First-principles data

With DFT (r2SCAN), we obtain for the (301) facet of tetragonal BiPt4Pd4 (I4/mmm) a surface energy of 1.35 J/m2.

With DFT (r2SCAN), we obtain for perovskite ETO (Pm-3m) (remark: the magnetic order is undecided) a magnetic moment of 0.00 μ_B/atom. When EuTiO3 (perovskite, slightly tetragonal at low temperature, I4/mcm) is measured, the saturation moment per atom is 1.346 μB (powder, SQUID magnetometry).

Calculations on orthorhombic AlTi3Si2 (Pnma) with DFT (r2SCAN) yield a formation energy of -0.64 eV/atom.

Calculations on orthorhombic PuTl2O4 (Pbam) with hybrid DFT (HSE06) yield a calculated VBM–CBM gap of 1.66 eV.

With DFT (r2SCAN), we obtain for Zn2SiS4 (I-4) a crystallographic density D_x of 3.21 g/cc and a cohesive energy of 3.56 eV/atom.

With DFT (r2SCAN), we obtain for the (010) surface of KNa2Li6Sb3 (Immm) a surface energy of 0.40 J/m2.

With DFT (r2SCAN), we obtain for the (10-2) surface of W5Ni2Rh2Ir7 (Pm) (no spin) a surface energy of 3.18 J/m2.

With r²SCAN+rVV10, we obtain for the (111) facet of orthorhombic Pt2B (Cmcm) an electron work function of 5.38 eV.